La2Mo2O7 (Pnnm): theory against experiment

### Volume
| source | value | notes |
|---|---|---|
| r²SCAN+U | 13.39 Å³/atom | calculated |
| lab | 13.05 Å³/atom | diffraction |